GaAl2As3 (space group #119) by GGA-PBEsol -> electron band mass 0.09 m_e
Pb2HfSnO6 (space group #123), 5 GPa by r²SCAN -> cell length a 4.074 Å, unit-cell parameter c 8.089 Å, theoretical density 9.990 g/cm³, ⟨dNN⟩ 2.192 Å
norsethite BaMgC2O6 (space group #166), biaxial ε∥ = +0.75%, (10-10) plane by GGA-PBE -> cell length a 5.072 Å, unit-cell parameter c 17.00 Å, theoretical density 3.684 g/cm³, ⟨dNN⟩ 1.542 Å, shortest Ba–neighbor distance in the first coordination shell 2.973 Å, d_max from Ba to its first coordination shell 3.342 Å; vs experiment: unstrained BaMgC2O6 (R-3m): a = 5.022, c = 16.752 Å (X-ray diffraction); unstrained BaMgC2O6 (norsethite, R32): density 3.84 g/cm³ (calculated from lattice constants, X-ray density)
carbon (space group #166), biaxial ε∥ = -2%, (0001) plane by rev-vdW-DF2 -> perpendicular strain ε⊥ along the (0001) normal -0.544 %
ordered Ga0.5Al0.5N (space group #156), biaxial ε∥ = +0.5%, (10-10) plane by HSE06@PBE -> calculated band gap 3.8 eV
Li4ZrS3O (space group #36) by GGA-PBE -> cell length a 9.776 Å, unit cell dimension b 8.813 Å, unit-cell parameter c 7.411 Å, theoretical density 2.405 g/cm³, ⟨dNN⟩ 2.161 Å, shortest O–neighbor distance in the first coordination shell 1.969 Å
CoNiGeSi (space group #4), biaxial ε∥ = -1.5%, (010) plane by GGA-PBEsol -> perpendicular strain ε⊥ along the (010) normal 1.634 %
MoCrO6 (space group #6) by PBE+D3(BJ) (remark: without LO-TO splitting) -> highest-frequency Γ mode without LO–TO splitting 1027 1/cm
spinel tricobalt tetrasulfide, +2.25% biaxial (001) strain at constant perpendicular cell length by GGA-PBEsol -> lowest optical phonon frequency at Γ (imaginary shown as negative) 101.2 1/cm
rock-salt BaSe (space group Fm-3m) by GLLB-SC -> calculated smallest valence-to-conduction band gap at the same k-point 4.256 eV; vs experiment: smallest direct gap 3.66 eV (NaCl type, single crystal, 2 K, direct gap at X point)
Ta3MoVC5 (space group #160) by GGA-PBE -> formation enthalpy -0.4 eV atom⁻¹
ordered Sn0.5Ge0.25Si0.25 (space group #160) by SevenNet-l3i5 (machine-learned potential) -> formation enthalpy 0.1 eV atom⁻¹
PbSi5C6 (space group #156) by PET-MAD-S 1.6 (machine-learned potential) -> single-crystal elastic constant C44 110.6 GPa
HfSiC2 (space group #156) by PET-OMat-S (machine-learned potential) -> lowest optical phonon frequency at Γ (imaginary shown as negative) 150.9 1/cm
H2NiO2 (space group P-3m1) by rVV10 -> compression modulus 67 GPa; vs experiment: bulk modulus 88 GPa
LaYSb2 (space group #123) by DFT-LDA (remark: without LO-TO splitting) -> highest-frequency Γ mode without LO–TO splitting 171 1/cm